Simulation summary

1. cobalt (space group Fm-3m): PBE volume 11 Å³ per atom [experiment: volume = 11.13 Å³/atom (291 K, diffraction)]
2. Nb2Cu (space group P4/mmm): PET-OMat-S (machine-learned potential) volume 18 Å³ per atom
3. Co4NiSi10 (space group I4/m): PBEsol volume 13 Å³ per atom
4. SnGe (space group F-43m), 2 GPa: PBEsol volume 28 Å³ per atom
5. beta-tin (space group I4_1/amd): r²SCAN volume 28 Å³ per atom [experiment: volume = 27.06 Å³/atom (298 K, diffraction)]
6. CaAgVF6 (space group P-31c): PBE+U volume 15 Å³ per atom
7. Al2PSb (space group P3m1), uniaxial strain ∥ [11-20]: -1.5%: PBEsol+D3 volume 24 Å³ per atom
8. InAlPAs (space group R3m): PET-OMAD-S+D3(BJ) (machine-learned potential) volume 23 Å³ per atom